NbSSe (space group P-6m2), -0.75% biaxial strain in the (0001) plane
functional: PBE+D3(BJ)
volume: 19.1 Å3/atom

hexagonal-diamond Ge, under uniaxial strain of +0.8% in the [11$\bar{2}$0] direction
functional: AM05
volume: 23.3 Å3/atom
lab value: unstrained Ge (Fd-3m): volume 22.64 Å³/atom (298 K, diffraction)

W$_3$NbS$_8$ (space group P$\bar{6}$m2, #187)
functional: rev-vdW-DF2
volume: 18.3 Å3/atom

MgZnSSe (space group P3m1)
functional: MACE-MPA-0 (machine-learned potential)
volume: 23.6 Å3/atom

W$_3$Ti (space group C2/m, #12), under uniaxial strain of -1% in the [010] direction
functional: EAM (force field)
volume: 16.2 Å3/atom

Mo2Ti2CN3 (space group R3m)
functional: PBEsol
volume: 9.7 Å3/atom

NbZr$_2$Hf$_2$C$_3$N$_2$ (space group Imm2, #44), ε$_{biax}$ = -3% in the (100) plane
functional: r2SCAN
volume: 11.6 Å3/atom

ordered NiZnSb$_{0.5}$As$_{0.5}$ (space group P4mm, #99), under uniaxial strain of -1% in the [001] direction
functional: PET-OMat-S (machine-learned potential)
volume: 15.2 Å3/atom

ordered Ga$_{0.5}$Al$_{0.5}$N (space group R$\bar{3}$m, #166)
functional: PET-OMAD-S+D3(BJ) (machine-learned potential)
volume: 8.7 Å3/atom

SnZrPb$_2$O$_6$ (space group P4mm, #99)
functional: MACE-MPA-0 (machine-learned potential)
volume: 14.7 Å3/atom

Fe$_2$CsSiAs (space group I4mm, #107), ε$_{biax}$ = +1.5% in the (001) plane
functional: PBEsol
volume: 21.1 Å3/atom

LiF (space group Fm-3m)
functional: PBEsol
volume: 8.0 Å3/atom
lab value: volume 8.17 Å³/atom (diffraction)

AlCuTi (space group P3m1, #156)
functional: PBE
volume: 15.0 Å3/atom

TaNb3N4 (space group Pm)
functional: MACE-MPA-0 (machine-learned potential)
volume: 12.8 Å3/atom

tetragonal LaOF (space group P4/nmm, #129)
functional: PET-OMAD-S+D3(BJ) (machine-learned potential)
volume: 16.4 Å3/atom
lab value: volume 16.32 Å³/atom (diffraction)

BP (space group P$\bar{6}$m2, #187)
functional: PBEsol
volume: 10.2 Å3/atom
lab value: BP (F-43m): volume 11.77 Å³/atom (diffraction)

ordered Sc$_{0.5}$In$_{0.5}$N (space group P4/mmm, #123)
functional: PBEsol
volume: 11.9 Å3/atom

B$_6$O (space group R$\bar{3}$m, #166), under uniaxial strain of -4.5% in the [0001] direction
functional: r2SCAN
volume: 7.0 Å3/atom
lab value: unstrained B6O (R-3m): volume 7.34 Å³/atom (diffraction)

Y2InGaO6 (space group P-6m2), at 16 GPa
functional: PBEsol
volume: 12.1 Å3/atom

TiBaO$_3$ (space group Amm2, #38), at a pressure of 3 GPa
functional: SevenNet-l3i5+D3(BJ) (machine-learned potential)
volume: 12.8 Å3/atom
lab value: TiBaO3 (Amm2) at ambient pressure: volume 12.87 Å³/atom (diffraction)

HfSi$_3$O$_8$ (space group P$\bar{4}$m2, #115), at a pressure of 12 GPa
functional: PBE
volume: 9.6 Å3/atom

LiGaSTe (space group Aem2)
functional: PBE
volume: 25.9 Å3/atom

Nb$_2$Zr$_2$HfN$_5$ (space group Immm, #71), ε$_{biax}$ = +1% in the (001) plane
functional: PET-OMat-S (machine-learned potential)
volume: 11.7 Å3/atom

Al$_2$GaTlSb$_4$ (space group P$\bar{4}$m2, #115)
functional: PBE
volume: 32.1 Å3/atom